Calculated properties

Calculations on NiAgIr2 [P4/mmm] with LDA (remark: without LO-TO splitting) yield an ω_max(Γ) of 246 1/cm. Experiment gives Al0.5In0.5P (alloy, F-43m) a smallest direct gap of 2.69 eV (film, 5 K). Calculations on InAlP2 [P3m1] (on the lattice of GaAlP2) with PBE yield a calculated smallest valence-to-conduction band gap at the same k-point of 1.906 eV. Calculations on CsCl-type LiHg [Pm-3m] with PBEsol yield a C44 of 32.10 GPa, a Hill-averaged Poisson ratio of 0.285, a polycrystalline P-wave velocity of 2.571 km/s, an aggregate shear-wave velocity V_S of 1.409 km/s and a θ_D^el of 180.7 K. Measurements on unstrained BeSe (sphalerite, F-43m) find a density of 4.315 g/cm³. With PBEsol, we obtain for zinc-blende BeSe [F-43m] (-1.2% uniaxial strain along [110]) a volumetric mass density of 4.361 g cm⁻³, a mean nearest-neighbour (NN) spacing of 2.211 angstrom, a minimum first-shell distance around Se of 2.211 angstrom, a maximum distance from Se to its first-shell neighbors of 2.220 angstrom and a mean strain normal to the load axis of 0.255 %. In the lab, MgGeN2 (Pna21) shows a density of 4.41 g/cm³ (X-ray density, X-ray powder diffraction). With PBEsol, we obtain for MgGeN₂ [R3m] a volumetric mass density of 4.332 g cm⁻³, a mean nearest-neighbour (NN) spacing of 1.877 angstrom, a cell parameter a of 3.199 angstrom, a c-axis lattice parameter of 16.21 angstrom and a mean distance d_avg of the 4 nearest atoms from the Mg site of 2.030 angstrom. With r2SCAN, we obtain for fcc Ag a density of states within about 0.4 eV of the Fermi energy of 0.273 states/eV per atom. With PET-MAD-S 1.6 (machine-learned potential), we obtain for zinc-blende BeS [F-43m] (+2.4% uniaxial strain along [111]) a mean phonon thermal conductivity κ_ph at a temperature of 300 K of 133.4 W/m-K, a phonon thermal conductivity perpendicular to the c-axis at 300 K of 137.9 W/m-K, a c-axis lattice thermal conductivity at 300 K of 124.4 W/m-K and an average κ_L at 300 K (isotopically pure) of 143.2 W/m-K. With PBEsol, we obtain for GeSi3 [P3m1] a bulk elastic modulus of 87 GPa. When Ti3Al (P63/mmc) is measured, the density is 4.2 g/cm³ and a = 5.77, c = 4.62 Å (DO19). With r2SCAN, we obtain for Ti3Al [P63/mmc] a volumetric mass density of 4.277 g cm⁻³, a mean nearest-neighbour (NN) spacing of 2.817 angstrom, a cell parameter a of 5.747 angstrom, a c-axis lattice parameter of 4.631 angstrom and a mean distance d_avg of the 12 nearest atoms from the Al site of 2.851 angstrom. Calculations on cubic Na₃Sb with PBEsol yield an effective mass of electrons of 0.05 m0. Calculations on NiAgRh₂ [I4/mmm] with PBEsol yield a C12 of 197.5 GPa, a C13 of 172.8 GPa, a C33 of 261.0 GPa, a C44 of 103.1 GPa, a highest spin magnetic moment among all atomic sites of 0.540 Bohr magnetons and a Drude ħω_p (rms average over x, y and z) of 5.930 eV. In the lab, SrCl2 (Fm-3m) shows a shear modulus of 14.69 GPa (fluorite, 300 K, Hill average from single-crystal constants, resonance), a C11 of 68 GPa (fluorite, single crystal, 300 K, ultrasonic), a C12 of 16.4 GPa (195 K, ultrasonic pulse echo) and a C44 of 9.72 GPa. Calculations on cubic SrCl₂ with PBEsol yield a G_Hill of 15.16 GPa, a modulus of elasticity (Hill average) of 40.26 GPa, a C11 of 73.86 GPa, a C12 of 21.40 GPa and a C44 of 10.33 GPa. With PBEsol, we obtain for Heusler LiAg2Sn [Fm-3m] a density of states within about 0.2 eV of the Fermi energy of 0.228 states/eV per atom, an average electron speed at the Fermi level of 12.15 10⁵ m/s, a G_Hill of 21.17 GPa, a modulus of elasticity (Hill average) of 58.04 GPa, a C11 of 82.34 GPa and a C12 of 71.28 GPa. Calculations on ScSe [P6₃/mmc] with PET-OMAD-S (machine-learned potential) yield a C44 of 74.12 GPa, a Hill-averaged Poisson ratio of 0.287, a polycrystalline P-wave velocity of 5.144 km/s, an aggregate shear-wave velocity V_S of 2.809 km/s and a θ_D^el of 344.1 K. With AM05, we obtain for α-Ti (pressure: 4.5 GPa) (remark: doubtful) an average electron speed at the Fermi level of 2.670 10⁵ m/s. With r2SCAN, we obtain for γ-MoC [P6̄m2] (pressure: 5 GPa) a basal-plane ρλ of 15.95 10⁻¹⁶ Ω m² and a (ρλ)_c of 19.83 10⁻¹⁶ Ω m². Calculations on SrAlSi [P-6m2] with PET-MAD-S 1.6 (machine-learned potential) yield a formation energy from the elements of -0.48 eV/atom. Calculations on ordered CuI₀.₅Br₀.₅ [P4̄m2] with HSE06 (remark: doubtful: it includes the strain energy of another functional's geometry) yield an alloy formation enthalpy from the F4̄3m parent compounds CuBr and CuI of 6.718 meV per atom. Experimentally, AgInTe2 (I-42d) has a highest zone-centre phonon of 168 cm⁻¹ (far-infrared reflectivity). Calculations on AgInTe₂ chalcopyrite with PBEsol (remark: without LO-TO splitting) yield an ω_max(Γ) of 165 1/cm. With PET-OMAD-S (machine-learned potential), we obtain for Be [P6₃/mmc] (remark: without LO-TO splitting) an ω_max(Γ) of 702 1/cm. Calculations on ordered Ga₀.₅Al₀.₅N [P3m1] (biaxially strained by +2% in the (0001) plane) with PBEsol yield an E_strained − E_unstrained of 11.44 meV per atom and a direction-averaged in-plane stress σ_ip (positive for tension) of 8.258 GPa. With PET-OMat-S (machine-learned potential), we obtain for SrCuP [P6₃/mmc] a formation energy from the elements of -0.83 eV/atom. Calculations on AlBP2 [R3m] with PBE0@PBE yield a calculated smallest valence-to-conduction band gap at the same k-point of 3.029 eV. With PET-OMAD-S+D3(BJ) (machine-learned potential), we obtain for cubic perovskite KTaO₃ (biaxially strained by -1% in the (001) plane) an E_strained − E_unstrained of 4.033 meV per atom and a direction-averaged in-plane stress σ_ip (positive for tension) of -5.317 GPa.